DFT results

compound, symmetry, case, measured, theory, remark, result
Lu5Si3, P63/mcm, -, -, GGA-PBE, -, formation energy -0.69 eV/atom
wittichenite Cu3BiS3, -, r2SCAN-optimized structure, "Cu3BiS3 (P212121): smallest direct gap = 1.18 eV (film, 80 K, optical absorption onset)", LC-ωPBE, -, calculated minimum vertical gap between the valence and conduction bands 6.36 eV
CdI2-type GeI2, P-3m1, -, GeI2 (P-6m2): volume = 32.94 Å³/atom (diffraction), revTPSS, it relaxed far from the starting structure, V/N 46.0 A^3/atom
dhcp La, P63/mmc, -, volume = 37.42 Å³/atom (diffraction), r2SCAN0, -, V/N 39.5 A^3/atom
rock-salt EuO, -, -, C44 = 54 GPa (ultrasonic velocity), BLYP, -, c33 172 GPa; c44 54.9 GPa; c66 54.9 GPa
antifluorite Mg2Sn, Fm-3m, -, a = 6.76 Å (cF12), r2SCAN+D3, -, lattice parameter a 6.716 Å
pyrite-type MnTe2, -, -, "formation enthalpy = -123.4 kJ/mol (cubic, 298 K)", GGA-PBE, -, formation energy -0.11 eV/atom
antifluorite Li2O, -, r2SCAN-optimized structure, -, QSGW, -, calculated minimum vertical gap between the valence and conduction bands 10.60 eV
K3B6O10Cl, R3m, -, -, r²SCAN, -, formation energy -2.56 eV/atom
stibnite Sb2S3, Pnma, -, "refractive index = 3.308 (at 1550 nm, crystalline state, ellipsometry), size of the birefringence = 0.61 (stibnite, single crystal, at 610 nm, difference of two measured principal indices)", PBE0, "of the electrons alone, at long wavelengths", RI 2.95; n_max − n_min 0.930
monoclinic CsH2PO4, P21/m, -, "a = 7.912, b = 6.383, c = 4.882 Å (295 K, on the paper's own axes)", rev-vdW-DF2, -, lattice parameter a 4.927 Å; b-axis lattice constant 6.263 Å; length of lattice vector c 7.863 Å; lattice angle β 108.55 degrees
perovskite RbMnF3, Pm-3m, -, -, PBE+U, -, formation energy -3.05 eV/atom
zinc-blende HgSe, F-43m, -, zone-centre TO phonon = 130 cm⁻¹, revPBE+D3, -, zone-centre transverse optical phonon frequency 125 cm⁻¹
Ti3AlC2, P63/mmc, -, highest zone-centre phonon = 663.2 cm⁻¹ (Raman scattering), vdW-DF-cx, without LO-TO splitting, highest optical phonon frequency at Γ 670 cm⁻¹
Gd2O3, Ia-3, -, volume = 15.70 Å³/atom (diffraction), optB88-vdW, -, V/N 15.9 A^3/atom
monoclinic Ti2Nd2O7, P21, -, "static permittivity = 36 (ceramic, at 9.1 GHz)", r2SCAN+D3, -, static k value 35.7